| Crystal | Space group | System | Theory | Result | measured |
|---|---|---|---|---|---|
| Zn₂SiS₄ | I-42m | - | hybrid DFT (HSE06) | calculated Eg (direct) 4.47 eV | - |
| LaAgSi | P-6m2 | - | DFT (r2SCAN) | atomic volume 23.8 Å³/atom | - |
| Fe₄Pt | R-3m | - | DFT-PBE | net magnetization 2.28 μ_B/atom | - |
| Li₂NiGe | P6₃/mmc | - | DFT (r2SCAN) | net magnetization 0.00 μ_B/atom | - |
| NbTcO4 | I41md | double counting: following, kelvin: 600 | PBEsol+DMFT at 600 K | magnetic-ion character at the poorer band edge in DMFT, set to 0 if gapless or if a wide band determines the gap 70 % | - |
| half-Heusler HfCoSb | - | - | DFT (r2SCAN) | volumetric mass density 10.89 g/cc; decomposition energy ΔEd (compound minus competing phases) -258 meV atom⁻¹; E_coh per atom 5.24 eV atom⁻¹ | - |
| Y₃MgH₄ | P4/mmm | - | DFT-PBE | net magnetization 0.00 μ_B/atom | - |
| W₆AlGe | Pm-3 | - | DFT-PBE | atomic volume 15.6 Å³/atom | - |
| LaYbO₃ | Pnma | - | DFT (r2SCAN) | atomic volume 14.8 Å³/atom | LaYbO3 (Pna21): volume 14.65 Å³/atom (diffraction) |
| MnSe | P-3m1 | - | hybrid DFT (HSE06) | calculated Eg (direct) 3.17 eV | MnSe (F-43m): band gap 3.4 eV (film) |
| Rb₂CrCl₂F₄ | I4/mmm | - | a test of r2SCAN+U's magnetic order (no splitting calculated) | HSE06-calculated average altermagnetic (AM) splitting of opposite-spin bands 0.000 eV | - |
| NaBaIrH₆ | F-43m | - | hybrid DFT (HSE06) | calculated Eg (direct) 4.59 eV | - |
| BaMgHgAs₂ | I-4m2 | - | HSE06 with spin-orbit coupling | HSE06 band gap including spin–orbit coupling 0.48 eV; signed inversion gap at the HSE06 level (positive if normal, negative if inverted) 0.50 eV | - |
| LuRh₅ | P6/mmm | - | DFT (r2SCAN) | volumetric mass density 11.65 g/cc; decomposition energy ΔEd (compound minus competing phases) 112 meV atom⁻¹; E_coh per atom 5.54 eV atom⁻¹; DOS at EF 1.16 per eV per atom | - |
| BaFe₂S₃ | Amm2 | - | DFT (r2SCAN) | atomic volume 22.5 Å³/atom | BaFe2S3 (Cmcm): volume 21.70 Å³/atom (diffraction) |
| CuAl₂PN₄ | I-4 | - | DFT (r2SCAN) | atomic volume 9.9 Å³/atom | - |
| NaScP₂S₆ | Fdd2 | - | DFT (r2SCAN) | atomic volume 25.4 Å³/atom | - |
| RbKBiAs | P2₁2₁2₁ | - | hybrid DFT (HSE06) | calculated Eg 1.00 eV | - |
| CsFeO₂ | Cc | - | r2SCAN+U+rVV10 | calculated Eg (direct) 3.71 eV | - |
| Li₃Sc₃Ni₂Sn₃ | Imm2 | - | DFT (r2SCAN) | N(EF) divided by the mean N(E) on the emptier side 0.50; electronic density of states (DOS) averaged over the emptier side 0.37 per eV per atom | - |
| CdNi₂O₃ | P-3m1 | - | r2SCAN+U | calculated Eg 0.83 eV | - |
| Gd4Ag15In5 | R3m | - | DFT (r2SCAN) | net magnetization 1.24 μ_B/atom | - |
| BaMgAsH | P3m1 | - | G₀W₀@r2SCAN, before the exciton | one-shot GW bandgap before subtracting the exciton binding energy 2.93 eV | - |
| TlZnBr₃ | Pm-3m | - | r2SCAN+rVV10 | atomic volume 27.4 Å³/atom | - |